Relaxed structures from a DFT study of Ag on Ge's site in GeO2 (P3121)

They can include metastable forms and reference structures, such as a clean host or a free molecule. Learned potentials proposed many of the starting structures, and made any amorphous part.

A periodic cell (AgGe53O108, charge -3), relaxed in r2SCAN with forces of up to 0.23 eV/Å left:
162
Lattice="7.4813 -4.3193 -11.3487 0 8.6387 -11.3487 7.4813 4.3193 11.3487" pbc="T T T"
O 8.097 2.459 -17.445
Ge 6.399 2.323 -17.02
O 5.791 3.898 -16.551
O 3.82 5.701 -15.75
O 8.687 5.59 -15.69
Ge 4.764 4.337 -15.187
Ge 7.166 -0.042 -15.093
Ge 9.681 4.252 -15.136
O 6.271 7.211 -14.786
O 11.11 7.32 -14.687
O 8.586 2.977 -14.612
O 5.761 4.681 -13.769
O 10.658 4.684 -13.725
O 8.065 0.404 -13.648
Ge 6.389 6.26 -13.302
Ge 11.318 6.254 -13.29
Ge 8.739 1.954 -13.177
O 5.454 1.807 -12.756
O 8.057 6.037 -12.774
O 3.05 6.098 -12.736
O 5.604 7.05 -11.955
O 10.527 6.969 -11.876
O 7.92 2.781 -11.844
Ge 3.882 7.111 -11.511
Ge 6.232 2.594 -11.377
Ge 13.796 6.676 -11.411
Ge 8.852 6.77 -11.378
Ge 11.281 2.381 -11.31
Ge 8.561 -1.856 -11.127
O 5.588 4.178 -10.973
O 13.128 8.257 -10.983
O 8.039 -0.141 -10.916
O 10.649 3.965 -10.862
O 8.243 8.346 -10.884
O 13.487 5.562 -10.093
O 8.674 5.745 -9.951
O 3.745 6.113 -10.018
O 11.081 1.337 -9.905
O 6.038 1.605 -9.93
O 7.929 -2.67 -9.727
Ge 4.625 4.661 -9.562
Ge 7.057 0.226 -9.498
Ge 9.685 4.392 -9.456
Ge 12.232 8.685 -9.53
Ag 1.745 8.431 -9.378
Ge 7.292 8.738 -9.436
O 3.571 3.337 -9.02
O 0.814 6.3 -9.014
O 11.176 7.393 -8.957
O 5.948 -1.008 -8.916
O 8.603 3.114 -8.933
O 6.248 7.424 -8.937
O 3.278 0.607 -8.201
O 5.712 4.823 -8.171
O 13.318 9.083 -8.211
O 8.099 0.51 -8.084
O 10.709 4.751 -8.063
O 8.366 9.062 -8.077
O 3.458 8.754 -7.987
Ge 6.625 -2.315 -7.908
Ge 3.828 2.195 -7.683
Ge 6.353 6.339 -7.558
Ge 11.379 6.307 -7.589
Ge 8.776 2.034 -7.544
Ge 1.373 5.832 -7.404
O 8.193 -2.589 -7.15
O 5.49 1.921 -7.17
O 10.449 1.756 -7.081
O 13.054 6.044 -7.119
O 8.035 6.061 -7.087
O 3.083 5.8 -6.986
O 5.774 -1.789 -6.345
O 13.006 2.734 -6.259
O 2.99 2.697 -6.213
O 10.55 6.961 -6.167
O 10.688 -1.826 -6.138
O 7.951 2.729 -6.14
O 5.539 6.835 -6.077
Ge 4.114 -1.916 -5.834
Ge 8.994 -1.969 -5.719
Ge 1.326 2.374 -5.727
Ge 6.272 2.419 -5.671
Ge 11.371 2.413 -5.726
Ge 8.869 6.734 -5.686
Ge 3.872 6.524 -5.571
O 3.339 -0.396 -5.358
O 8.415 -0.379 -5.189
O 10.72 3.965 -5.191
O 8.227 8.287 -5.177
O 0.782 3.915 -5.067
O 3.263 8.107 -5.102
O 5.546 3.853 -4.991
O 6.154 1.191 -4.415
O 1.25 1.26 -4.353
O 11.187 1.333 -4.339
O 13.578 5.568 -4.302
O 8.664 5.665 -4.295
O 6.197 9.996 -4.314
O 3.618 5.509 -4.139
Ge 2.323 -0.067 -3.942
Ge 7.268 -0.056 -3.893
Ge 12.196 -0.02 -3.837
Ge 9.691 4.322 -3.81
Ge 7.211 8.665 -3.775
Ge 4.533 4.107 -3.533
O 8.714 11.596 -3.403
O 13.626 2.915 -3.314
O 8.636 2.998 -3.335
O 6.147 7.346 -3.295
O 11.129 7.384 -3.333
O 3.557 2.821 -2.903
O 3.367 0.208 -2.573
O 13.145 0.334 -2.389
O 8.134 0.389 -2.411
O 10.681 4.738 -2.408
O 8.242 9.037 -2.388
O 5.705 4.665 -2.31
Ge 13.8 1.885 -1.881
Ge 8.755 1.956 -1.912
Ge 6.28 6.265 -1.899
Ge 11.264 6.328 -1.92
Ge 8.875 10.629 -1.932
O 5.519 10.343 -1.51
Ge 3.635 1.557 -1.437
O 10.428 1.717 -1.424
O 7.961 6.128 -1.389
O 0.476 1.724 -1.311
O 5.414 1.674 -1.274
O 2.923 6.017 -1.337
O 7.971 11.327 -0.581
O 7.937 2.709 -0.548
O 12.929 2.656 -0.548
O 5.436 6.978 -0.525
O 10.445 7 -0.519
O 2.768 2.638 -0.301
O 3.389 0.136 -0.019
Ge 6.283 2.448 0.024
Ge 11.269 2.419 -0.038
Ge 8.765 6.848 0.014
O 10.651 3.998 0.427
O 5.644 4.002 0.535
O 8.287 8.43 0.56
O 11.129 1.344 1.349
O 8.598 5.718 1.367
O 6.275 1.452 1.48
Ge 9.692 4.433 1.846
Ge 4.634 4.309 1.963
Ge 7.352 8.932 2.016
O 6.24 7.481 2.291
O 8.724 3.078 2.404
O 3.666 2.955 2.482
O 5.679 4.828 3.279
O 8.17 8.53 3.643
Ge 3.931 1.696 3.748
Ge 6.385 6.402 3.659
Ge 8.965 2.001 3.785
O 10.652 1.725 4.176
O 5.675 1.756 4.198
O 7.948 5.885 4.315
O 8.131 2.638 5.203
Ge 6.426 2.415 5.626
O 5.795 3.972 6.163

A periodic cell (AgGe23O48, charge -1), relaxed in r2SCAN:
72
Lattice="-4.9875 -8.6387 0 -9.9751 0 0 0 0 -11.3487" pbc="T T T"
Ge -11.098 -2.063 -11.305
Ge -6.219 -1.746 -11.334
O -6.999 -0.225 -11.063
O -4.27 -4.471 -11.013
O -9.17 -4.696 -10.809
O -1.645 -0.451 -10.804
O -8.728 -7.329 -9.979
O -11.29 -3.141 -9.919
O -6.21 -2.809 -9.911
O -13.737 -6.78 -9.821
Ge -5.212 -4.196 -9.537
Ag -8.428 -0.005 -9.46
Ge -2.699 -0.001 -9.464
Ge -10.209 -4.445 -9.39
O -8.712 -1.875 -9.109
O -11.211 -5.829 -9.015
O -6.302 -5.49 -9.003
O -3.744 -1.304 -8.939
O -6.622 -8.191 -8.132
O -4.17 -3.948 -8.119
O -9.265 -4.169 -7.913
O -12 -8.41 -7.843
Ge -11.217 -6.889 -7.587
Ge -6.107 -6.579 -7.626
Ge -3.574 -2.394 -7.563
Ge -8.536 -2.593 -7.531
O -9.518 -7.096 -7.059
O -4.479 -6.878 -7.054
O -1.894 -2.598 -7.085
O -6.878 -2.803 -6.981
O -11.921 -5.957 -6.219
O -7.013 -5.991 -6.237
O -9.353 -1.749 -6.189
O -4.407 -1.727 -6.155
Ge -8.673 -6.301 -5.74
Ge -3.593 -6.221 -5.681
Ge -11.03 -1.931 -5.682
Ge -6.084 -1.943 -5.665
O -9.225 -4.713 -5.202
O -4.245 -4.662 -5.174
O -6.678 -0.369 -5.16
O -1.693 -0.365 -5.191
O -13.752 -7.31 -4.293
O -8.745 -7.313 -4.286
O -11.249 -2.983 -4.279
O -6.276 -2.949 -4.218
Ge -12.71 -8.637 -3.789
Ge -7.702 -8.637 -3.791
Ge -10.229 -4.338 -3.807
Ge -5.248 -4.298 -3.766
O -11.252 -5.69 -3.353
O -6.262 -5.658 -3.301
O -8.76 -1.331 -3.287
O -3.755 -1.325 -3.296
O -11.68 -8.265 -2.407
O -6.684 -8.273 -2.389
O -9.227 -3.972 -2.401
O -4.244 -3.92 -2.373
Ge -11.071 -6.696 -1.905
Ge -6.045 -6.708 -1.896
Ge -8.575 -2.413 -1.893
Ge -3.684 -2.334 -1.84
O -9.395 -6.923 -1.415
O -4.367 -6.889 -1.394
O -6.929 -2.675 -1.353
O -2.025 -2.655 -1.345
O -11.869 -5.846 -0.586
O -6.884 -6.038 -0.495
O -9.467 -1.763 -0.52
O -4.523 -1.531 -0.522
Ge -8.562 -6.248 -0.013
Ge -3.555 -6.053 -0.043

A periodic cell (AgGe53O108, charge +3, atomic moments summing to 1.7 μB), relaxed in r2SCAN with forces of up to 0.10 eV/Å left:
162
Lattice="7.4813 -4.3193 -11.3487 0 8.6387 -11.3487 7.4813 4.3193 11.3487" pbc="T T T"
O 8.008 2.483 -17.51
Ge 6.309 2.431 -16.993
O 5.737 4.008 -16.543
O 8.672 5.603 -15.632
O 3.705 5.711 -15.605
O 6.3 1.386 -15.535
Ge 9.78 4.322 -15.184
Ge 7.27 0.012 -15.13
Ge 4.725 4.366 -15.12
O 8.808 2.886 -14.731
O 6.172 7.297 -14.653
O 11.188 7.236 -14.617
O 10.782 4.609 -13.762
O 5.813 4.658 -13.768
O 8.388 0.301 -13.667
Ge 6.452 6.222 -13.272
Ge 8.964 2.057 -13.203
Ge 11.436 6.167 -13.231
O 5.585 1.649 -12.772
O 8.14 5.992 -12.817
O 3.084 6.06 -12.787
Ge 8.81 -1.018 -12.257
O 8.022 2.716 -11.899
O 10.637 6.835 -11.813
O 5.653 6.867 -11.848
Ge 6.356 2.409 -11.381
Ge 8.944 6.646 -11.39
Ge 3.941 6.77 -11.421
O 8.289 -0.097 -10.9
O 10.76 3.943 -10.88
O 5.721 3.981 -10.945
O 8.389 8.251 -10.91
O 13.267 8.242 -10.826
O 3.495 8.337 -10.755
O 8.697 5.622 -9.967
O 6.177 1.393 -9.944
O 11.216 1.355 -9.897
O 3.788 5.758 -9.938
O 13.786 5.67 -9.825
Ge 7.237 0.068 -9.474
Ge 4.743 4.337 -9.525
Ge 9.749 4.3 -9.468
Ge 7.42 8.608 -9.502
Ge 12.232 8.642 -9.446
O 0.903 8.299 -9.324
O 1.454 9.363 -9.276
O 6.302 -1.366 -9.081
O 3.693 3.018 -9.022
O 8.714 2.963 -8.986
O 6.355 7.247 -9.006
O 11.212 7.296 -8.953
Ag 4.335 8.096 -8.819
O 8.257 0.363 -8.073
O 5.794 4.619 -8.121
O 10.753 4.659 -8.061
O 8.336 8.956 -8.05
O 13.226 9.059 -8.042
O 2.877 9.172 -7.856
Ge 6.329 -2.303 -7.57
Ge 3.932 1.948 -7.641
Ge 8.911 1.924 -7.571
Ge 6.487 6.131 -7.594
Ge 11.364 6.227 -7.559
O 5.583 1.719 -7.098
O 10.579 1.667 -7.07
O 7.983 -2.536 -7.022
O 8.114 5.925 -7.025
O 13.015 5.942 -6.993
O 3.025 5.721 -6.805
Ge 1.333 5.338 -6.657
O 5.475 7.011 -6.421
O 3.053 2.684 -6.268
O 5.498 -1.539 -6.214
O 8.09 2.603 -6.162
O 10.571 6.939 -6.151
O 10.457 -1.517 -6.056
O 13.051 2.628 -6.148
Ge 3.859 -1.857 -5.655
Ge 1.458 2.262 -5.715
Ge 6.411 2.401 -5.694
Ge 11.369 2.376 -5.658
Ge 8.782 -1.865 -5.607
Ge 3.964 6.646 -5.596
Ge 8.914 6.689 -5.632
O 0.895 4.03 -5.259
O 10.725 3.938 -5.178
O 5.818 4.004 -5.236
O 3.285 8.23 -5.244
O 8.218 8.246 -5.211
O 3.162 -0.313 -5.147
O 8.169 -0.3 -5.131
O 6.137 1.396 -4.26
O 6.152 9.901 -4.27
O 11.204 1.33 -4.24
O 1.263 1.461 -4.176
O 8.704 5.65 -4.226
O 3.867 5.687 -4.13
Ge 12.185 -0.061 -3.803
Ge 4.886 4.29 -3.763
Ge 9.728 4.296 -3.761
Ge 7.251 8.615 -3.779
Ge 2.215 0.021 -3.698
Ge 7.152 0.053 -3.737
O 3.809 2.946 -3.395
O 13.749 2.982 -3.38
O 8.668 2.984 -3.267
O 6.247 7.243 -3.309
O 11.211 7.309 -3.312
O 8.613 11.688 -3.223
O 13.239 0.327 -2.419
O 10.782 4.664 -2.393
O 8.28 8.999 -2.398
O 3.205 0.404 -2.288
O 8.158 0.381 -2.329
O 5.851 4.619 -2.33
Ge 8.851 1.927 -1.864
Ge 13.766 1.912 -1.941
Ge 3.933 1.964 -1.926
Ge 6.457 6.216 -1.883
Ge 11.386 6.242 -1.91
Ge 8.864 10.57 -1.866
O 10.523 1.657 -1.392
O 0.501 1.855 -1.42
O 8.126 6 -1.387
O 5.622 10.254 -1.362
O 5.534 1.646 -1.319
O 3.073 5.937 -1.302
O 3.014 2.924 -0.732
O 12.979 2.68 -0.577
O 5.615 6.924 -0.498
O 10.596 6.948 -0.494
O 8.051 2.62 -0.447
O 8.085 11.205 -0.418
Ge 11.331 2.388 -0.005
Ge 3.965 6.701 0.043
Ge 8.93 6.699 0.02
Ge 6.403 10.978 0.05
Ge 6.393 2.351 0.056
O 5.717 3.895 0.538
O 10.698 3.951 0.484
O 8.265 8.261 0.506
O 6.265 1.233 1.429
O 11.203 1.34 1.408
O 8.709 5.675 1.443
Ge 4.713 4.298 1.925
Ge 9.716 4.307 1.906
Ge 7.252 8.561 1.913
O 3.611 3.002 2.385
O 8.666 2.989 2.41
O 6.18 7.247 2.386
O 5.719 4.62 3.342
O 10.763 4.692 3.284
O 8.334 8.744 3.314
Ge 8.874 1.921 3.801
Ge 6.338 6.197 3.801
Ge 3.723 2.091 3.879
O 5.383 1.641 4.299
O 10.543 1.741 4.3
O 8.007 5.914 4.327
O 7.977 2.553 5.178
Ge 6.309 2.311 5.666
O 5.713 3.895 6.149

A periodic cell (AgGe23O48, charge -2, atomic moments summing to 0.9 μB), relaxed in r2SCAN with forces of up to 0.11 eV/Å left:
72
Lattice="-4.9875 -8.6387 0 -9.9751 0 0 0 0 -11.3487" pbc="T T T"
Ge -3.665 -6.215 -11.273
Ge -10.958 -2.202 -11.199
O -6.362 -0.061 -11.054
O -4.273 -4.576 -10.918
O -9.276 -4.841 -10.777
O -1.556 -0.575 -10.845
O -6.262 -2.767 -10.088
O -8.539 -7.37 -10.028
O -14.037 -7.287 -9.988
O -11.392 -3.373 -9.942
Ag -7.902 -0.44 -9.706
Ge -5.295 -4.142 -9.551
Ge -2.543 -0.056 -9.49
Ge -10.337 -4.687 -9.361
O -6.333 -5.479 -9.023
O -3.611 -1.361 -9.015
O -11.278 -6.106 -8.907
O -9.428 -1.539 -8.872
O -6.648 -8.181 -8.061
O -4.307 -3.867 -8.108
O -9.375 -4.221 -7.95
Ge -6.045 -6.578 -7.664
Ge -8.848 -2.552 -7.593
Ge -3.608 -2.35 -7.559
O -6.521 -0.163 -7.618
Ge -11.097 -7.112 -7.425
O -7.117 -2.698 -7.202
O -4.4 -6.834 -7.108
O -9.363 -7.032 -7.042
O -1.987 -2.671 -6.956
O -4.503 -1.579 -6.266
O -6.895 -5.941 -6.237
O -11.882 -6.133 -6.143
Ge -6.282 -1.566 -6.104
O -9.424 -1.922 -6.023
Ge -8.556 -6.211 -5.725
Ge -3.602 -6.197 -5.667
Ge -11.105 -2.008 -5.558
O -4.151 -4.57 -5.283
O -9.27 -4.705 -5.165
O -1.646 -0.375 -5.159
O -6.85 -0.202 -5.114
O -6.284 -2.725 -4.594
O -13.907 -7.236 -4.26
O -8.678 -7.235 -4.284
O -11.309 -3.07 -4.157
Ge -5.265 -4.005 -4.01
Ge -7.615 -8.527 -3.774
Ge -12.865 -8.571 -3.731
Ge -10.213 -4.388 -3.709
O -6.274 -5.361 -3.428
O -3.591 -1.252 -3.26
O -11.246 -5.696 -3.175
O -8.912 -1.258 -3.181
O -4.223 -3.811 -2.573
O -6.597 -8.032 -2.435
O -9.085 -3.985 -2.402
O -11.846 -8.249 -2.33
Ge -5.998 -6.417 -2.042
Ge -8.51 -2.401 -1.884
Ge -3.41 -2.399 -1.928
Ge -11.145 -6.752 -1.736
O -4.351 -6.674 -1.515
O -6.789 -2.481 -1.52
O -9.426 -6.995 -1.405
O -1.767 -2.724 -1.376
O -6.917 -5.841 -0.632
O -4.22 -1.713 -0.529
O -11.942 -5.931 -0.403
O -9.278 -1.958 -0.354
Ge -8.516 -6.293 -0.063
Ge -5.94 -1.687 -0.148

A periodic cell (AgGe53O108, charge -2, atomic moments summing to 0.9 μB), relaxed in r2SCAN:
162
Lattice="7.4813 -4.3193 -11.3487 0 8.6387 -11.3487 7.4813 4.3193 11.3487" pbc="T T T"
O 8.031 2.45 -17.365
Ge 6.331 2.376 -16.978
O 5.713 3.967 -16.56
O 3.698 5.688 -15.651
O 6.081 1.331 -15.571
O 8.677 5.699 -15.555
Ge 7.172 0.011 -15.147
Ge 4.747 4.373 -15.14
Ge 9.726 4.364 -15.04
O 6.254 7.305 -14.71
O 11.246 7.285 -14.608
O 8.643 3.072 -14.541
O 8.215 0.393 -13.779
O 5.83 4.699 -13.787
O 10.784 4.685 -13.656
Ge 6.522 6.249 -13.317
Ge 8.845 1.932 -13.21
Ge 11.502 6.226 -13.212
O 8.197 5.998 -12.818
O 3.223 6.19 -12.832
O 5.546 1.722 -12.739
O 5.781 6.932 -11.884
O 8.035 2.608 -11.791
O 10.674 6.897 -11.8
Ge 4.065 6.975 -11.452
Ge 8.981 6.672 -11.381
Ge 8.863 -1.93 -11.326
Ge 6.352 2.405 -11.319
O 3.632 8.593 -11.034
O 8.201 -0.308 -10.918
O 5.715 3.984 -10.898
O 8.387 8.256 -10.896
O 10.769 3.772 -10.783
O 13.301 8.192 -10.835
O 3.739 5.834 -10.091
O 8.488 -2.935 -9.985
O 13.538 5.456 -10.004
O 8.744 5.604 -9.996
O 11.086 1.075 -9.913
O 6.142 1.336 -9.933
Ag 2.121 8.237 -9.662
Ge 7.205 -0.012 -9.501
Ge 9.735 4.257 -9.45
Ge 4.673 4.453 -9.545
Ge 7.336 8.611 -9.519
Ge 12.287 8.602 -9.455
O 6.315 7.259 -9.077
O 6.139 -1.308 -8.96
O 3.629 3.112 -9.047
O 11.209 7.293 -8.969
O 8.64 2.979 -8.943
O 0.567 7.154 -8.861
O 8.175 0.35 -8.061
O 5.686 4.733 -8.123
O 8.31 8.983 -8.086
O 10.713 4.668 -8.038
O 13.195 9.028 -8.01
Ge 3.83 2.042 -7.654
Ge 6.414 -2.375 -7.579
Ge 1.156 6.151 -7.583
Ge 11.352 6.238 -7.567
Ge 6.353 6.279 -7.61
O 3.494 8.501 -7.637
Ge 8.802 1.906 -7.55
O 2.878 5.961 -7.196
O 10.474 1.663 -7.054
O 5.486 1.787 -7.119
O 8.006 5.991 -7.061
O 8.06 -2.638 -7.039
O 13.006 5.984 -7.036
O 5.643 10.276 -7.042
O 2.954 2.667 -6.255
O 5.5 7.016 -6.272
O 10.594 -1.796 -6.19
O 5.582 -1.66 -6.177
O 12.991 2.538 -6.194
O 7.993 2.638 -6.165
O 10.509 6.952 -6.186
Ge 3.731 7.042 -6.065
Ge 1.288 2.393 -5.764
Ge 8.929 -1.956 -5.661
Ge 3.907 -1.885 -5.7
Ge 11.326 2.345 -5.67
Ge 6.302 2.446 -5.698
Ge 8.837 6.721 -5.69
O 5.688 4.019 -5.255
O 3.232 -0.335 -5.22
O 8.332 -0.349 -5.212
O 0.637 3.937 -5.234
O 10.733 3.935 -5.196
O 8.218 8.289 -5.193
O 3.252 8.441 -5.094
O 3.64 5.883 -4.567
O 6.167 1.319 -4.345
O 11.165 1.298 -4.253
O 8.695 5.674 -4.274
O 6.275 10.054 -4.204
Ge 4.572 4.541 -3.97
Ge 7.256 0.026 -3.862
Ge 12.253 -0.006 -3.774
Ge 2.227 0.074 -3.82
Ge 9.732 4.337 -3.799
Ge 7.3 8.706 -3.735
O 3.61 3.159 -3.39
O 8.702 3 -3.313
O 13.608 3.004 -3.297
O 11.179 7.371 -3.285
O 6.211 7.434 -3.219
O 8.688 11.716 -3.239
O 3.27 0.536 -2.488
O 5.618 4.786 -2.539
O 8.219 0.39 -2.422
O 13.266 0.372 -2.382
O 10.751 4.713 -2.409
O 8.418 9.042 -2.409
Ge 3.839 2.12 -1.963
Ge 8.873 1.939 -1.911
Ge 13.904 1.945 -1.911
Ge 6.325 6.257 -1.914
Ge 11.368 6.284 -1.908
Ge 8.998 10.626 -1.88
O 0.634 1.808 -1.507
O 5.524 1.807 -1.508
O 10.54 1.674 -1.413
O 3.034 5.961 -1.391
O 8.003 5.97 -1.437
O 5.701 10.339 -1.399
O 8.029 2.644 -0.534
O 13.058 2.604 -0.502
O 3.028 2.782 -0.542
O 10.497 6.944 -0.522
O 5.524 6.804 -0.44
O 8.168 11.159 -0.408
Ge 6.353 2.354 -0.056
Ge 11.392 2.345 -0.016
Ge 8.827 6.67 -0.039
Ge 3.864 6.5 0.076
Ge 6.488 10.94 0.087
O 5.689 3.867 0.542
O 10.738 3.907 0.465
O 8.159 8.201 0.497
O 6.291 1.29 1.345
O 11.222 1.266 1.363
O 8.664 5.599 1.352
Ge 9.732 4.303 1.86
Ge 7.133 8.5 1.913
Ge 4.631 4.038 1.955
O 6.079 7.144 2.334
O 3.728 2.606 2.428
O 8.699 2.977 2.374
O 10.748 4.759 3.222
O 5.637 4.524 3.336
O 8.105 8.805 3.353
Ge 6.279 6.106 3.749
Ge 8.888 1.925 3.78
Ge 3.913 1.546 3.88
O 10.574 1.739 4.243
O 7.968 5.924 4.22
O 8.09 2.624 5.19
Ge 6.408 2.399 5.68
O 5.768 3.97 6.157
O 8.608 5.652 6.987

A periodic cell (AgGe23O48, charge -2, atomic moments summing to 0.9 μB), relaxed in r2SCAN with forces of up to 0.12 eV/Å left:
72
Lattice="-4.9875 -8.6387 0 -9.9751 0 0 0 0 -11.3487" pbc="T T T"
Ge -3.797 -6.149 -11.316
O -11.446 -8.551 -11.176
Ge -11.01 -2.119 -11.226
O -4.35 -4.491 -10.95
O -1.63 -0.508 -10.852
O -9.301 -4.801 -10.793
O -4.314 -7.213 -10.067
O -8.603 -7.328 -9.963
O -6.296 -2.642 -10.037
O -11.367 -3.251 -9.912
Ge -5.34 -4.042 -9.558
Ge -7.55 -8.633 -9.457
Ag -12.824 -8.591 -9.438
Ge -10.319 -4.576 -9.357
O -6.386 -5.367 -9
O -11.283 -5.969 -8.877
O -9.265 -1.406 -8.851
O -3.601 -1.309 -8.947
O -6.612 -8.118 -8.068
O -4.316 -3.831 -8.124
O -9.326 -4.132 -7.966
O -6.432 -0.064 -7.774
Ge -6.017 -6.506 -7.695
Ge -8.765 -2.477 -7.603
Ge -11.024 -7.042 -7.452
Ge -3.582 -2.348 -7.533
O -4.349 -6.751 -7.182
O -7.048 -2.713 -7.166
O -9.296 -6.974 -7.062
O -1.97 -2.735 -6.949
O -6.836 -5.939 -6.213
O -4.481 -1.626 -6.201
O -11.831 -6.172 -6.1
O -9.391 -1.947 -6.011
Ge -6.221 -1.789 -5.915
Ge -13.541 -6.228 -5.69
Ge -8.494 -6.23 -5.695
Ge -11.064 -2.114 -5.54
O -4.127 -4.624 -5.219
O -6.862 -0.32 -5.186
O -9.241 -4.764 -5.083
O -1.66 -0.495 -5.148
O -6.279 -2.87 -4.461
O -13.911 -7.321 -4.338
O -8.662 -7.318 -4.307
O -11.303 -3.177 -4.152
Ge -5.238 -4.16 -3.914
Ge -7.886 -0.007 -3.792
Ge -2.666 -0.008 -3.788
Ge -10.232 -4.5 -3.639
O -6.312 -5.481 -3.414
O -3.675 -1.338 -3.27
O -8.922 -1.331 -3.243
O -11.268 -5.791 -3.087
O -4.258 -3.884 -2.467
O -11.85 -8.338 -2.398
O -6.654 -8.162 -2.422
O -9.12 -4.02 -2.34
Ge -6.085 -6.544 -2.024
Ge -8.558 -2.414 -1.88
Ge -3.517 -2.408 -1.868
Ge -11.222 -6.883 -1.628
O -4.411 -6.703 -1.555
O -6.85 -2.473 -1.461
O -9.476 -7.019 -1.359
O -1.859 -2.701 -1.35
O -6.963 -5.919 -0.616
O -4.323 -1.645 -0.513
O -12.053 -5.928 -0.398
O -9.345 -1.877 -0.395
Ge -6.052 -1.578 -0.12
Ge -8.578 -6.291 -0.031

A periodic cell (AgGe53O108, charge -2, atomic moments summing to 0.9 μB), relaxed in r2SCAN with forces of up to 0.13 eV/Å left:
162
Lattice="7.4813 -4.3193 -11.3487 0 8.6387 -11.3487 7.4813 4.3193 11.3487" pbc="T T T"
O 8.076 2.451 -17.34
Ge 6.371 2.376 -16.982
O 5.747 3.96 -16.536
O 8.682 5.628 -15.63
O 3.732 5.688 -15.643
Ge 7.153 -0.002 -15.13
Ge 9.705 4.297 -15.085
Ge 4.754 4.351 -15.132
O 6.254 7.258 -14.696
O 11.205 7.268 -14.622
O 8.617 3.027 -14.548
O 8.145 0.39 -13.725
O 5.782 4.68 -13.738
O 10.753 4.656 -13.704
Ge 6.434 6.245 -13.254
Ge 8.79 1.929 -13.176
Ge 11.431 6.206 -13.223
O 8.119 6.002 -12.779
O 3.156 6.157 -12.751
O 5.517 1.748 -12.722
O 5.685 6.965 -11.85
O 7.986 2.675 -11.789
O 10.605 6.89 -11.817
Ge 8.712 -1.872 -11.354
Ge 8.918 6.692 -11.362
Ge 3.959 7.043 -11.401
Ge 6.302 2.473 -11.312
O 3.551 8.693 -11.119
O 8.147 -0.217 -10.926
O 5.661 4.051 -10.889
O 13.212 8.218 -10.878
O 8.335 8.275 -10.858
O 10.741 3.846 -10.8
O 8.165 -2.906 -10.099
O 8.713 5.639 -9.958
O 13.577 5.553 -9.968
O 3.713 5.925 -10.007
O 11.104 1.176 -9.894
O 6.104 1.422 -9.909
Ge 7.162 0.066 -9.494
Ge 4.642 4.524 -9.517
Ge 12.268 8.642 -9.457
Ge 9.729 4.304 -9.436
Ge 7.329 8.644 -9.449
Ag 2.168 8.717 -9.432
O 3.608 3.175 -9.008
O 6.289 7.319 -8.977
O 6.086 -1.216 -8.94
O 8.655 3.01 -8.928
O 11.197 7.336 -8.942
O 0.756 7.245 -8.83
O 8.161 0.392 -8.064
O 3.285 0.49 -8.118
O 5.681 4.754 -8.099
O 8.35 9.01 -8.05
O 10.731 4.698 -8.036
O 13.226 9.063 -8.044
O 3.583 8.621 -7.841
Ge 6.444 -2.338 -7.621
Ge 3.85 2.087 -7.634
Ge 1.269 6.214 -7.562
Ge 6.339 6.288 -7.552
Ge 11.369 6.268 -7.554
Ge 8.822 1.93 -7.543
O 8.113 -2.579 -7.121
O 10.491 1.668 -7.051
O 5.513 1.815 -7.122
O 2.958 5.901 -7.079
O 8.006 6.002 -7.042
O 13.032 6.019 -7.049
O 5.643 -1.673 -6.171
O 13.007 2.582 -6.189
O 3.002 2.67 -6.196
O 10.522 6.947 -6.159
O 10.653 -1.845 -6.147
O 8.011 2.643 -6.145
O 5.496 6.907 -6.137
Ge 8.965 -1.977 -5.694
Ge 3.967 -1.891 -5.692
Ge 11.348 2.347 -5.665
Ge 1.329 2.391 -5.722
Ge 6.33 2.398 -5.672
Ge 3.787 6.682 -5.739
Ge 8.851 6.708 -5.666
O 8.37 -0.387 -5.187
O 3.275 -0.345 -5.217
O 0.687 3.93 -5.17
O 10.733 3.923 -5.176
O 8.22 8.268 -5.161
O 5.676 3.93 -5.13
O 3.219 8.23 -5.129
O 6.192 1.25 -4.343
O 11.169 1.278 -4.272
O 3.634 5.634 -4.296
O 8.688 5.649 -4.262
O 13.566 5.639 -4.242
O 6.252 10.008 -4.219
Ge 2.227 0.005 -3.834
Ge 7.277 -0.04 -3.843
Ge 12.234 -0.039 -3.782
Ge 9.725 4.314 -3.782
Ge 4.626 4.287 -3.749
Ge 7.274 8.667 -3.719
O 8.685 2.983 -3.3
O 13.564 2.991 -3.337
O 11.165 7.355 -3.3
O 8.677 11.636 -3.295
O 3.638 2.945 -3.212
O 6.193 7.37 -3.225
O 3.228 0.358 -2.437
O 8.219 0.364 -2.398
O 13.221 0.353 -2.374
O 5.688 4.689 -2.39
O 10.731 4.711 -2.387
O 8.361 9.017 -2.371
Ge 8.848 1.926 -1.894
Ge 13.843 1.941 -1.94
Ge 6.324 6.238 -1.88
Ge 11.339 6.291 -1.902
Ge 8.955 10.611 -1.873
Ge 3.775 1.886 -1.761
O 0.586 1.878 -1.581
O 5.497 1.71 -1.394
O 10.52 1.693 -1.402
O 2.979 5.964 -1.35
O 8.003 5.997 -1.399
O 5.624 10.307 -1.394
O 8.01 2.638 -0.517
O 13.029 2.626 -0.525
O 2.933 2.725 -0.46
O 5.496 6.854 -0.451
O 10.487 6.976 -0.517
O 8.095 11.228 -0.458
Ge 6.345 2.358 0.002
Ge 11.369 2.378 -0.01
Ge 8.822 6.72 -0.011
Ge 6.432 10.982 0.046
Ge 3.838 6.572 0.069
O 5.687 3.899 0.536
O 10.734 3.949 0.471
O 8.17 8.263 0.503
O 6.296 1.341 1.437
O 11.199 1.312 1.381
O 8.667 5.645 1.379
Ge 9.743 4.349 1.877
Ge 7.178 8.599 1.937
Ge 4.659 4.147 1.957
O 8.726 3.016 2.406
O 6.125 7.238 2.35
O 3.717 2.759 2.459
O 5.688 4.608 3.324
O 8.164 8.883 3.365
Ge 3.986 1.625 3.836
Ge 8.935 1.954 3.802
Ge 6.324 6.187 3.752
O 10.622 1.747 4.25
O 8.006 5.981 4.233
O 5.708 1.687 4.289
O 8.139 2.637 5.224
Ge 6.455 2.393 5.701
O 5.796 3.956 6.183
O 8.627 5.604 6.988
